Simulation summary

Task: estimate the DFT-PBEsol result for molybdenum monoboride (I41/amd) (uniaxial [100] strain of +2%).
Answer: volume 10.3 Å³/atom
Measurements on unstrained MoB (I41/amd) find a volume of 10.23 Å³/atom (diffraction).

Q: What does DFT-PBE give for dihafnium sulfide (P63/mmc) ((11-20) biaxial strain, ε = +1%)?
A: The volume is 19.8 Å³/atom.

Q: What does LAK give for Pt (Fm-3m)?
A: The volume is 16.0 Å³/atom.
When Pt (Fm-3m) is measured, the volume is 15.09 Å³/atom (diffraction).

Q: What does DFT-PBE give for MgGeP2 (Pna21)?
A: The volume is 22.7 Å³/atom.

Task: estimate the SevenNet-l3i5 (machine-learned potential) result for In3GaN4 (P3m1).
Answer: volume 15.0 Å³/atom

Q: What does DFT-PBEsol give for Bi2NClI2 (P-4m2)?
A: The volume is 28.1 Å³/atom.

Task: estimate the DFT (r2SCAN) result for beta-Ti3Au (Pm-3n) ((001) biaxial strain, ε = -2%).
Answer: volume 16.0 Å³/atom
In experiments on unstrained Ti3Au (Pm-3n), the volume is 16.54 Å³/atom (diffraction).

Q: What does DFT-PBEsol give for germanium(II) fluoride (P212121) (remark: doubtful)?
A: The volume is 16.2 Å³/atom.
When GeF2 (P212121) is measured, the volume is 16.73 Å³/atom (diffraction).

Q: What does MACE-MPA-0+D3(BJ) (machine-learned potential) give for Zn2SnGeO6 (R3) (+0.75% biaxial strain in the (10-10) plane)?
A: The volume is 10.7 Å³/atom.

Task: estimate the PET-OMat-S+D3(BJ) (machine-learned potential) result for YLiS2O8 (Amm2) (at 5 gigapascals).
Answer: volume 11.1 Å³/atom

Task: estimate the PET-OMat-S (machine-learned potential) result for zinc metagermanate (C2/c) (uniaxial [001] strain of +2.4%).
Answer: volume 12.8 Å³/atom

Q: What does Stillinger-Weber (force field) give for Cd3Zn3Se2Te4 (P3m1) (uniaxial [1-100] strain of +1%)?
A: The volume is 29.0 Å³/atom.

Q: What does DFT (r2SCAN) give for Ba2SrTi3O9 (Cmmm) (at 5 gigapascals)?
A: The volume is 12.2 Å³/atom.

Q: What does DFT (r2SCAN) give for ruthenia (P42/mnm) ((001) biaxial strain, ε = +1.2%)?
A: The volume is 10.6 Å³/atom.
When unstrained RuO2 (P42/mnm) is measured, the volume is 10.45 Å³/atom (diffraction).

Q: What does MS2 give for Sn2InTaO6 (P4/mmm)?
A: The volume is 13.6 Å³/atom.

Q: What does GFN1-xTB (tight binding) give for Ga8P3As5 (P2) (uniaxial [100] strain of -2.25%)?
A: The volume is 23.1 Å³/atom.

Q: What does PBE+D3(BJ) give for WMo2ReS8 (Pmm2) (uniaxial [001] strain of -0.75%)?
A: The volume is 17.1 Å³/atom.

Task: estimate the PET-OMat-S (machine-learned potential) result for Li3SeS2 (P4/mmm) (at 5 gigapascals).
Answer: volume 14.6 Å³/atom

Task: estimate the PBE+D3(BJ) result for InSb3Se3Te3 (Cm).
Answer: volume 29.2 Å³/atom

Task: estimate the rev-vdW-DF2 result for Bi2O2Te (R3m) (at 4 GPa).
Answer: volume 20.0 Å³/atom

Task: estimate the DFT-PBE result for CoAuSn8 (C222) (uniaxial [100] strain of -2%).
Answer: volume 24.8 Å³/atom

Task: estimate the DFT-PBEsol result for beta-BaCu2S2 (uniaxial [100] strain of -1%).
Answer: volume 18.2 Å³/atom
As measured, unstrained BaCu2S2 (Pnma) has a volume of 19.67 Å³/atom (diffraction).

Q: What does PET-OMat-S (machine-learned potential) give for InAlAsP (Pmm2)?
A: The volume is 24.8 Å³/atom.

Task: estimate the WC result for CaHfO2Se (Amm2) (at 10 gigapascals).
Answer: volume 16.3 Å³/atom